Calculated properties

InO(NO3) (P2/c), start: r²SCAN; G₀W₀@r2SCAN; least direct gap by G0W0 from r2SCAN: 5.02 eV; excess of the least direct gap over the band gap by G0W0 from r2SCAN: 0.08 eV
Hg₃V₂O₆ (P2₁/c); r²SCAN; magnetic moment: 0.0 μB/atom
BaPbMg3F10 (C2/m); r²SCAN; volume: 13 Å³/atom
RbPrCdSe3 (Cmcm); r2SCAN+rVV10; shear modulus: 13 GPa; Young's modulus: 34 GPa
Nb10C7 (C2/m); r²SCAN; volume: 13 Å³/atom
YPS (Pnma); perturbation theory (r2SCAN); electronic permittivity, as AMSET was given it: 10.7
KLuMg4S6 (R-3m), temperature: 300; r²SCAN; lattice thermal conductivity in its best direction at 300 K by the Boltzmann equation in r2SCAN: 11.23 W/(m K); mean lattice thermal conductivity with one isotope of each element at 300 K by the Boltzmann equation in r2SCAN: 8.40 W/(m K); share of the heat-carrying phonons' scattering that is by four-phonon collisions at 300 K by the Boltzmann equation in r2SCAN: 10.5 %; free path beyond which half of the heat is carried at 300 K by the Boltzmann equation in r2SCAN: 27.8 nm; lattice thermal conductivity along a at 300 K by the Boltzmann equation in r2SCAN: 11.23 W/(m K); lattice thermal conductivity along b at 300 K by the Boltzmann equation in r2SCAN: 11.23 W/(m K)
NaMg₆GaO₈ (Fm3̄m); r2SCANh; density: 4.04 g/cm³; energy above competing phases: 19 meV/atom
Nb₅As₄Se (P6̄m2); PBEsol; formation energy: -0.8 eV/atom
AgSe (Pa-3), temperature: 300, bands: hse06, carriers: holes, doping: 19; AMSET without the carriers' screening of phonons (r2SCAN's bands fitted to HSE06's, with spin-orbit coupling); mobility of holes at 300 K by AMSET: 7 cm²/(V s); mobility of holes at 300 K by AMSET along the second-best axis: 7 cm²/(V s); share of polar phonons in the pure crystal's scattering of holes at 300 K: 67 %; rate at which polar phonons scatter holes in the pure crystal at 300 K: 82.1 per ps; mobility with 10¹⁹ holes per cm³ at 300 K by AMSET: 5 cm²/(V s); conductivity with 10¹⁹ holes per cm³ at 300 K by AMSET: 8 S/cm
Lu₃ZrHgTl₃ (P4mm); r²SCAN; computed band gap: 0.0 eV
BaWSiN₄ (P6₃); r²SCAN; density: 5.84 g/cm³; energy above competing phases: -86 meV/atom; cohesive energy: 5.95 eV/atom
V2O5 (Cc); r2SCAN+U; density: 3.21 g/cm³; energy above competing phases: 15 meV/atom [measured: V2O5 (orthorhombic, Pmmn): density = 3.352 g/cm³ (298 K)]
RbTcN₂ (Cmce); r²SCAN; formation energy: -0.3 eV/atom
TiSe₅ (Fmm2); r2SCAN+D4; formation energy: -0.6 eV/atom
L12 FePd₃; r²SCAN; bulk modulus: 187 GPa [measured: bulk modulus = 183 GPa (atomically ordered cubic (Cu3Au type), high-pressure powder neutron diffraction)]